First-principles data

Q: What does r2SCAN+rVV10 give for La4GeP2 (Cmcm)?
A: The V/N is 29.9 Å3/atom.

Task: estimate the r2SCAN meta-GGA result for Cs3TeO3F3 (R3).
Answer: V/N 21.6 Å3/atom

Q: What does r2SCAN meta-GGA give for Ni6Y12Ca (Im-3)?
A: The V/N is 25.9 Å3/atom.

Task: estimate the r2SCAN meta-GGA result for BiAg5S4 (Pmmn).
Answer: V/N 21.7 Å3/atom

Task: estimate the r2SCAN+rVV10 result for CuAgPSe4 (I-4).
Answer: V/N 24.3 Å3/atom

Task: estimate the r2SCAN meta-GGA result for Au2Pt2Y5 (Cmce).
Answer: V/N 24.2 Å3/atom

Task: estimate the r2SCAN+rVV10 result for PuHo2Cs2Se6 (C2/m).
Answer: V/N 34.1 Å3/atom

Q: What does r2SCAN+rVV10 give for YCe3Cs3S8 (R-3m)?
A: The V/N is 32.0 Å3/atom.

Q: What does r2SCAN+rVV10 give for NpLa2Rb3Se6 (C2/m)?
A: The V/N is 33.1 Å3/atom.

Task: estimate the r2SCAN meta-GGA result for Hf2InC (hafnium indium carbide) (R3m).
Answer: V/N 17.6 Å3/atom

Task: estimate the r2SCAN meta-GGA result for La3Si (Pnma).
Answer: V/N 32.5 Å3/atom

Task: estimate the r2SCAN meta-GGA result for NiCu2Se2 (Ibam).
Answer: V/N 15.3 Å3/atom

Task: estimate the r2SCAN meta-GGA result for Ca3O2(SO4) (Cmc21).
Answer: V/N 14.6 Å3/atom

Task: estimate the r2SCAN meta-GGA result for AuNi3La2Si4 (P-4m2).
Answer: V/N 16.9 Å3/atom

Q: What does r2SCAN meta-GGA give for In4PtSr (Pmma)?
A: The V/N is 24.8 Å3/atom.

Q: What does r2SCAN+rVV10 give for Cr2Tl2GeSe6 (C2/m)?
A: The V/N is 24.7 Å3/atom.

Q: What does r2SCAN+rVV10 give for SnSr2S3 (Immm)?
A: The V/N is 26.4 Å3/atom.

Q: What does r2SCAN+U give for Fe4Y2Ba6O15 (P2/c)?
A: The V/N is 16.5 Å3/atom.

Task: estimate the r2SCAN+rVV10 result for Rb2PbCl6 (Fm-3m).
Answer: V/N 28.9 Å3/atom
When it is measured, the volume is 29.63 Å³/atom (diffraction).

Q: What does r2SCAN meta-GGA give for Zn2Au2Zr (Cmcm)?
A: The V/N is 17.1 Å3/atom.

Q: What does r2SCAN+U give for Li2Ba3UO6 (C2/m)?
A: The V/N is 18.7 Å3/atom.

Task: estimate the r2SCAN meta-GGA result for La2C (Fd-3m).
Answer: V/N 27.6 Å3/atom

Q: What does r2SCAN meta-GGA give for BiNa2S3 (P-1)?
A: The V/N is 24.2 Å3/atom.

Q: What does r2SCAN meta-GGA give for PbNaCsO3 (Cmcm)?
A: The V/N is 18.4 Å3/atom.

Task: estimate the r2SCAN+rVV10 result for Y2PI2 (P-3m1).
Answer: V/N 30.5 Å3/atom

Task: estimate the r2SCAN+rVV10 result for BiCa2NaCl8 (P2/m).
Answer: V/N 27.5 Å3/atom

Task: estimate the r2SCAN meta-GGA result for RbOsF8 (P4/nmm).
Answer: V/N 14.2 Å3/atom

Q: What does r2SCAN meta-GGA give for AlV6Ta (Amm2)?
A: The V/N is 14.2 Å3/atom.

Q: What does r2SCAN meta-GGA give for ZnAg2Zr (F-43m)?
A: The V/N is 17.5 Å3/atom.

Q: What does r2SCAN+rVV10 give for C18H16O4 (P21)?
A: The V/N is 9.2 Å3/atom.

Q: What does r2SCAN+rVV10 give for UPd3Cs2Se6 (Fmmm)?
A: The V/N is 28.9 Å3/atom.
In the lab, it shows a volume of 28.64 Å³/atom (100 K, diffraction).

Task: estimate the r2SCAN meta-GGA result for OsRb6F12 (R-3).
Answer: V/N 24.3 Å3/atom